Simulation summary

Formula & Symmetry & Case & Method & Remark & Result & lab value \\
\hline
Mn$_5$Os & #38 & - & MACE-MPA-0 (machine-learned potential) & - & modulus of rigidity (Hill average) 84.69 GPa; Young's modulus E in the Hill approximation 222.8 GPa; Poisson's ratio (Voigt–Reuss–Hill average) 0.315; longitudinal acoustic velocity (polycrystalline average) 5.323 km/s; polycrystalline transverse sound velocity 2.766 km/s; Debye characteristic temperature from elastic data 406.9 K & - \\
Ta2W3Mo2 & R-3m & - & PET-OMat-S (machine-learned potential) & - & modulus of rigidity (Hill average) 103.0 GPa; Young's modulus E in the Hill approximation 272.2 GPa; stiffness matrix element C11 387.2 GPa; stiffness matrix element C12 185.2 GPa; stiffness matrix element C13 190.6 GPa; stiffness matrix element C33 371.7 GPa & - \\
Fe$_7$Co$_2$ & #164 & - & PET-OMat-S (machine-learned potential) & - & modulus of rigidity (Hill average) 89.34 GPa; Young's modulus E in the Hill approximation 228.4 GPa; stiffness matrix element C11 305.5 GPa; stiffness matrix element C12 113.4 GPa; stiffness matrix element C13 97.00 GPa; stiffness matrix element C33 320.1 GPa & - \\
ScIn2AlN4 & I4/mmm & - & MACE-MPA-0 (machine-learned potential) & - & modulus of rigidity (Hill average) 109.9 GPa; Young's modulus E in the Hill approximation 278.4 GPa; stiffness matrix element C11 300.6 GPa; stiffness matrix element C12 141.9 GPa; stiffness matrix element C13 148.2 GPa; stiffness matrix element C33 313.9 GPa & - \\
In$_2$VAsO$_8$ & #82 & - & CHGNet 0.3.0 (machine-learned potential) & - & modulus of rigidity (Hill average) 32.86 GPa; Young's modulus E in the Hill approximation 90.56 GPa; stiffness matrix element C11 223.8 GPa; stiffness matrix element C12 124.7 GPa; stiffness matrix element C13 89.93 GPa; stiffness matrix element C33 126.6 GPa & - \\
Sc$_3$CdIr$_4$Rh$_4$Al$_4$ & #215 & - & SevenNet-0 (machine-learned potential) & - & modulus of rigidity (Hill average) 22.28 GPa; Young's modulus E in the Hill approximation 64.17 GPa; stiffness matrix element C11 209.9 GPa; stiffness matrix element C12 163.6 GPa; stiffness matrix element C44 21.74 GPa; Poisson's ratio (Voigt–Reuss–Hill average) 0.440 & - \\
MgHg$_2$Zn$_2$Se$_5$ & #160 & - & PET-OMat-S (machine-learned potential) & - & modulus of rigidity (Hill average) 17.41 GPa; Young's modulus E in the Hill approximation 46.46 GPa; stiffness matrix element C11 69.75 GPa; stiffness matrix element C12 35.35 GPa; stiffness matrix element C13 32.07 GPa; stiffness matrix element C33 82.53 GPa & - \\
NaLiSn$_2$Cl$_6$ & #146 & - & r²SCAN & - & modulus of rigidity (Hill average) 5.04 GPa; Young's modulus E in the Hill approximation 13.09 GPa; stiffness matrix element C11 21.36 GPa; stiffness matrix element C12 13.19 GPa; stiffness matrix element C13 5.57 GPa & - \\
Ta$_3$MnO$_8$ & #8 & - & PET-OMat-S (machine-learned potential) & not the ground state & modulus of rigidity (Hill average) 49.90 GPa; Young's modulus E in the Hill approximation 136.0 GPa; Poisson's ratio (Voigt–Reuss–Hill average) 0.363; longitudinal acoustic velocity (polycrystalline average) 5.696 km/s; polycrystalline transverse sound velocity 2.644 km/s; Debye characteristic temperature from elastic data 367.2 K & - \\
KGeP & #186 & - & PET-MAD-S 1.6 (machine-learned potential) & - & modulus of rigidity (Hill average) 27.40 GPa; Young's modulus E in the Hill approximation 66.45 GPa; stiffness matrix element C11 79.10 GPa; stiffness matrix element C12 19.87 GPa; stiffness matrix element C13 21.04 GPa; stiffness matrix element C33 65.70 GPa & - \\
face-centered cubic elemental lithium & - & - & MACE-MPA-0 (machine-learned potential) & - & modulus of rigidity (Hill average) 3.91 GPa; Young's modulus E in the Hill approximation 10.65 GPa; ΔE vs. BCC 5.62 meV per atom; Poisson's ratio (Voigt–Reuss–Hill average) 0.362 & Li (Im-3m): Poisson's ratio = 0.346 (Voigt-Reuss-Hill average of measured elastic constants); Li (bcc, Im-3m): Young's modulus = 11.47 GPa (83 K); Li (phase not stated): shear modulus = 4.2 GPa (83 K, low reliability) \\
IrPb$_2$ & #225 & - & PET-MAD-S 1.6 (machine-learned potential) & - & modulus of rigidity (Hill average) 28.86 GPa; Young's modulus E in the Hill approximation 78.06 GPa; stiffness matrix element C11 132.0 GPa; stiffness matrix element C12 66.30 GPa; stiffness matrix element C44 26.45 GPa; Poisson's ratio (Voigt–Reuss–Hill average) 0.352 & - \\
Al$_4$CN$_2$Se & #121 & - & GGA-PBEsol & - & modulus of rigidity (Hill average) 84.63 GPa; Young's modulus E in the Hill approximation 212.2 GPa; stiffness matrix element C11 229.7 GPa; stiffness matrix element C12 103.5 GPa; stiffness matrix element C13 111.5 GPa & - \\
Mg$_4$LaGa$_3$ & #123 & - & PET-OMat-S (machine-learned potential) & - & modulus of rigidity (Hill average) 32.69 GPa; Young's modulus E in the Hill approximation 80.41 GPa; stiffness matrix element C11 89.52 GPa; stiffness matrix element C12 29.07 GPa; stiffness matrix element C13 30.63 GPa; stiffness matrix element C33 86.82 GPa & - \\
Cs$_2$SI$_2$Br$_4$ & #139 & - & PET-MAD-S 1.6 (machine-learned potential) & - & modulus of rigidity (Hill average) 5.36 GPa; Young's modulus E in the Hill approximation 13.91 GPa; stiffness matrix element C11 19.40 GPa; stiffness matrix element C12 5.60 GPa; stiffness matrix element C13 9.77 GPa; stiffness matrix element C33 14.12 GPa & - \\
PdPtLiZn & I4/mmm & on the lattice of PdPtAuZn & PET-OMAD-S (machine-learned potential) & - & modulus of rigidity (Hill average) 33.41 GPa; Young's modulus E in the Hill approximation 85.17 GPa; stiffness matrix element C11 132.2 GPa; stiffness matrix element C12 48.40 GPa; stiffness matrix element C13 54.37 GPa; stiffness matrix element C33 55.44 GPa & - \\
ZrFe$_2$Sn & #225 & - & WC & - & modulus of rigidity (Hill average) 106.0 GPa; Young's modulus E in the Hill approximation 268.2 GPa; stiffness matrix element C11 333.2 GPa; stiffness matrix element C12 118.1 GPa; stiffness matrix element C44 105.0 GPa; Poisson's ratio (Voigt–Reuss–Hill average) 0.265 & - \\
ZrCoNi$_2$Al$_4$ & #123 & - & PET-OMat-S (machine-learned potential) & - & modulus of rigidity (Hill average) 67.75 GPa; Young's modulus E in the Hill approximation 173.8 GPa; stiffness matrix element C11 228.0 GPa; stiffness matrix element C12 78.17 GPa; stiffness matrix element C13 97.65 GPa; stiffness matrix element C33 195.9 GPa & - \\
Ag$_2$CdSnSe$_2$Te$_2$ & #39 & - & PET-OMat-S (machine-learned potential) & - & modulus of rigidity (Hill average) 10.86 GPa; Young's modulus E in the Hill approximation 29.70 GPa; highest Γ-point phonon frequency of the simulation cell 186.0 cm⁻¹; total energy with respect to the Fmm2-ordered phase 52.36 meV per atom; Poisson's ratio (Voigt–Reuss–Hill average) 0.367; longitudinal acoustic velocity (polycrystalline average) 3.051 km/s & - \\
YTaIr2Sb2 & Pmn21 & - & PET-MAD-S 1.6 (machine-learned potential) & - & modulus of rigidity (Hill average) 55.45 GPa; Young's modulus E in the Hill approximation 144.8 GPa; Poisson's ratio (Voigt–Reuss–Hill average) 0.305; longitudinal acoustic velocity (polycrystalline average) 4.152 km/s; polycrystalline transverse sound velocity 2.198 km/s; Debye characteristic temperature from elastic data 262.4 K & - \\
NaCaTlGe & #216 & - & PET-OMat-S (machine-learned potential) & - & modulus of rigidity (Hill average) 14.70 GPa; Young's modulus E in the Hill approximation 38.02 GPa; stiffness matrix element C11 50.78 GPa; stiffness matrix element C12 20.51 GPa; stiffness matrix element C44 14.42 GPa; Poisson's ratio (Voigt–Reuss–Hill average) 0.293 & - \\
Lu$_2$N & #186 & - & PET-OMat-S (machine-learned potential) & - & modulus of rigidity (Hill average) 35.21 GPa; Young's modulus E in the Hill approximation 92.27 GPa; stiffness matrix element C11 166.8 GPa; stiffness matrix element C12 52.01 GPa; stiffness matrix element C13 32.06 GPa; stiffness matrix element C33 164.3 GPa & - \\
Ni$_4$AgAl$_3$ & #123 & - & PET-OMat-S (machine-learned potential) & - & modulus of rigidity (Hill average) 51.71 GPa; Young's modulus E in the Hill approximation 139.5 GPa; stiffness matrix element C11 236.9 GPa; stiffness matrix element C12 81.08 GPa; stiffness matrix element C13 144.7 GPa; stiffness matrix element C33 171.7 GPa & - \\
Sb$_8$S$_9$ & #166 & - & SevenNet-l3i5+D3(BJ) (machine-learned potential) & - & modulus of rigidity (Hill average) 20.23 GPa; Young's modulus E in the Hill approximation 53.63 GPa; stiffness matrix element C11 87.25 GPa; stiffness matrix element C12 40.17 GPa; stiffness matrix element C13 40.94 GPa; stiffness matrix element C33 55.19 GPa & - \\
SnSi$_7$ & #115 & same cell size and shape as GeSi$_7$ & GFN1-xTB (tight binding) & - & modulus of rigidity (Hill average) 36.04 GPa; Young's modulus E in the Hill approximation 96.53 GPa; stiffness matrix element C11 156.8 GPa; stiffness matrix element C12 59.40 GPa; stiffness matrix element C13 82.54 GPa; stiffness matrix element C33 137.4 GPa & - \\
Sr$_3$PbCu$_2$O$_6$ & #2 & 44% unlike-species pairs, P-1 ordering & r²SCAN & - & modulus of rigidity (Hill average) 51.15 GPa; Young's modulus E in the Hill approximation 132.4 GPa; highest Γ-point phonon frequency of the simulation cell 514.6 cm⁻¹; total energy with respect to the C2-ordered phase 9.920 meV per atom; Poisson's ratio (Voigt–Reuss–Hill average) 0.294; longitudinal acoustic velocity (polycrystalline average) 5.173 km/s & - \\
barium ferroniobate & #225 & - & MACE-MPA-0 (machine-learned potential) & - & modulus of rigidity (Hill average) 68.00 GPa; Young's modulus E in the Hill approximation 176.4 GPa; relative total energy (P4/mmm phase taken as zero) -45.20 meV per atom; Poisson's ratio (Voigt–Reuss–Hill average) 0.297; longitudinal acoustic velocity (polycrystalline average) 6.160 km/s; polycrystalline transverse sound velocity 3.309 km/s & - \\
L12 lanthanum tristannide & #221 & - & MACE-MPA-0 (machine-learned potential) & - & modulus of rigidity (Hill average) 22.67 GPa; Young's modulus E in the Hill approximation 59.32 GPa; stiffness matrix element C11 71.27 GPa; stiffness matrix element C12 41.81 GPa; stiffness matrix element C44 30.26 GPa; Poisson's ratio (Voigt–Reuss–Hill average) 0.308 & Young's modulus = 64 GPa (nanoindentation), C11 = 70.5 GPa (295 K, inelastic neutron scattering), C12 = 42 GPa (295 K, inelastic neutron scattering), C44 = 33.5 GPa (295 K, inelastic neutron scattering) \\
Mg$_6$SSe$_2$Te$_3$ & #6 & - & PET-OMAD-S (machine-learned potential) & - & modulus of rigidity (Hill average) 13.14 GPa; Young's modulus E in the Hill approximation 35.58 GPa; Poisson's ratio (Voigt–Reuss–Hill average) 0.354; longitudinal acoustic velocity (polycrystalline average) 4.101 km/s; polycrystalline transverse sound velocity 1.949 km/s; Debye characteristic temperature from elastic data 213.1 K & - \\
CeAsSb & P4/nmm & - & HSE & - & modulus of rigidity (Hill average) 48.19 GPa; Young's modulus E in the Hill approximation 121.4 GPa; stiffness matrix element C11 156.0 GPa; stiffness matrix element C12 78.77 GPa; stiffness matrix element C13 40.71 GPa; stiffness matrix element C33 134.7 GPa & - \\
VSnO$_2$ & #166 & - & MACE-MPA-0 (machine-learned potential) & doubtful: the cell is unstable against strain in DFT & modulus of rigidity (Hill average) 50.43 GPa; Young's modulus E in the Hill approximation 132.8 GPa; stiffness matrix element C11 200.4 GPa; stiffness matrix element C12 105.4 GPa; stiffness matrix element C13 52.75 GPa; stiffness matrix element C33 263.5 GPa & - \\
Cu$_2$CdZrTe$_4$ & #39 & - & r²SCAN & doubtful: the cell is unstable against strain in DFT & modulus of rigidity (Hill average) 10.43 GPa; Young's modulus E in the Hill approximation 29.08 GPa; Poisson's ratio (Voigt–Reuss–Hill average) 0.395; longitudinal acoustic velocity (polycrystalline average) 3.226 km/s; polycrystalline transverse sound velocity 1.346 km/s; Debye characteristic temperature from elastic data 145.3 K & - \\